Calculated properties

crystal	symmetry	system	theory	formation enthalpy [eV per atom]	lab value
WMoO$_6$	Pm, #6	two-dimensional structure, 1 monolayer	rev-vdW-DF2	-2.12	-
CsBr$_3$ (cesium tribromide)	R$\bar{3}$m, #166	-	PET-MAD-S 1.6 (machine-learned potential)	-1.24	CsBr3 (Pnma): formation enthalpy -432.6 kJ/mol (298.15 K, National Bureau of Standards evaluation of measurements)